Computed values

HSE06@PBE gives Bi4SnTe7 (space group P-3m1, #164) (remark: doubtful: the step to a band edge, which was taken from another method's bands, may not hold here) a calculated minimum vertical band gap of 0.557 eV.
DFT (PBE) gives Ni2CoMn (space group Pmmm, #47) (uniaxial [010] strain of +1.5%) a magnetic moment per atom of 1.53 μB per atom.
HSE06@PBE predicts that InAgPCl (space group P3m1, #156) has a calculated bandgap energy of 1.55 eV.
DFT (PBEsol) gives Na3Sb (space group Pmm2) (+0.8% uniaxial strain along [010]) (remark: doubtful) a DOS within ~0.2 eV of E_F of 0.221 states/eV per atom and a mean Fermi velocity ⟨v_F⟩ of 6.683 10⁵ m/s.
PBE+D3(BJ) gives Mo2WS6 (space group Cm, #8) (uniaxial [010] strain of +0.75%) a lattice parameter along the a axis of 15.06 angstrom, a unit-cell parameter b of 3.178 angstrom, a c lattice constant of 7.003 angstrom, a theoretical density of 6.054 g/cm³, a mean distance to the closest neighbouring atom of 2.399 angstrom and a min. W–1NN distance of 2.397 angstrom.
LAK predicts that NbTaLi2O6 (space group R3, #146) ((0001) in-plane biaxial strain of +2.4%) has a calculated minimum vertical band gap of 4.098 eV.
DFT (PBE) predicts that CuGaSSe (space group P3m1) (-0.5% biaxial strain in the (11-20) plane) has a strain component in the direction normal to (11-20) of 0.539 %.
PET-OMAD-S (machine-learned potential) gives W2Si3C5 (space group R3m) (-2% uniaxial strain along [0001]) a V/N of 11.1 Å3/atom.
DFT (PBE) gives Co2Pd (space group P-3m1, #164) a magnetic moment per atom of 1.26 μB per atom.
PBE+D3(BJ) gives Bi2SbTe3 (space group P3m1) (remark: doubtful: the gap is so narrow that the bands may be crossed or inverted) a calculated bandgap energy of 0.05 eV.
PBE+U gives VMnY2O6 (space group P21/c, #14) a ΔH_f of -3.16 eV atom⁻¹.
DFT (PBEsol) gives Cs6OCl4 (space group R-3c, #167) (uniaxial [11-20] strain of +1.6%) a V/N of 37.6 Å3/atom. As measured, unstrained Cs6OCl4 (R-3c) has a volume of 38.18 Å³/atom (diffraction).
PET-OMat-S (machine-learned potential) predicts that TiZrGe2 (space group Pmma, #51) has a compression modulus of 111 GPa.
DFT (PBEsol) gives W3Ta2C2N3 (space group P3m1, #156) ((0001) in-plane biaxial strain of +0.5%) a strain component in the direction normal to (0001) of -0.206 %.
HSE06@PBE gives Hf2ZrSi3N8 (space group P1) (+2% biaxial strain in the (010) plane) a calculated minimum vertical band gap of 3.952 eV.
SevenNet-l3i5 (machine-learned potential) predicts that In2Al4As4BiP (space group P3m1, #156) (pressure: 3 GPa) has a V/N of 25.3 Å3/atom.
PET-OMat-S (machine-learned potential) predicts that WZrHf2N4 (space group P2/m, #10) (remark: without LO-TO splitting) has an ω_max(Γ) of 556 1/cm.
HSE06@PBE predicts that In2BN3 (space group P3m1, #156) has a calculated bandgap energy of 1.17 eV.
DFT (PBE) gives rutile SnO2 (space group P42/mnm) (-1% biaxial strain in the (001) plane) an average electron effective mass of 0.17 m_e. When unstrained SnO2 (P42/mnm) is measured, the electron mass is 0.3 m_e (density-of-states).
GLLB-SC predicts that Sn4TiS10 (space group P-3m1, #164) has an average electron effective mass of 1.02 m_e.
DFT (PBE) gives GaAlP2 (space group P3m1, #156) an average electron effective mass of 0.35 m_e.
B3LYP predicts that Lu3CuS3Te2 (space group P-62m) has a calculated bandgap energy of 2.69 eV.
GFN1-xTB (tight binding) gives SiC (space group P63/mmc, #194) a calculated bandgap energy of 1.67 eV. When SiC (3C) is measured, the band gap is 2.3 eV (indirect; same value listed for 0 K and room temperature).
DFT (PBEsol) gives SnPt2Re2Sb (space group R3m, #160) (cell parameters taken from Mn2Pt2SnSb) a mean distance to the closest neighbouring atom of 2.598 angstrom and a Re-site bond length averaged over the 4 nearest neighbours of 2.669 angstrom.
DFT (PBEsol) gives Sn8AuCo (space group C222, #21) a theoretical density of 8.643 g/cm³, a mean distance to the closest neighbouring atom of 2.686 angstrom and a Co-site bond length averaged over the 8 nearest neighbours of 2.668 angstrom.
rSCAN predicts that a sheet of YCI (+1.2% biaxial strain in its plane) has a work function Φ of 4.53 eV.
HSE06@PBE gives h-BN (space group P63/mmc) a calculated bandgap energy of 4.77 eV. As measured, it has a band gap of 6.0 eV (hexagonal (α-BN), approximate).
DFT (PBEsol) predicts that CuTi (space group P-6m2, #187) has a lattice parameter along the a axis of 2.655 angstrom, a c lattice constant of 4.527 angstrom, a theoretical density of 6.695 g/cm³, a mean distance to the closest neighbouring atom of 2.655 angstrom, a min. Cu–1NN distance of 2.655 angstrom and a maximum first-shell Cu–neighbour separation r_max of 2.734 angstrom. When CuTi (amorphous) is measured, the density is 6.25 g/cm³.
MACE-MPA-0 (machine-learned potential) predicts that Li2NbBiO6 (space group R3) (+3% biaxial strain in the (0001) plane) has an energy relative to the unstrained structure of 14.71 meV per atom and an average of the two in-plane principal stresses (tension taken as positive) of 6.064 GPa.
PW91 predicts that AgCsO (space group I4/mmm, #139) (relaxed from I-4m2) has a ΔE relative to I4/mmm of 0.00 meV per atom.
r2SCAN meta-GGA predicts that SnPtAu2O4 (space group P-3m1, #164) has a DOS within ~0.2 eV of E_F of 0.314 states/eV per atom.
SevenNet-0 (machine-learned potential) predicts that InGaAsSb (space group Pmn21) has a ΔH_f of -0.19 eV atom⁻¹.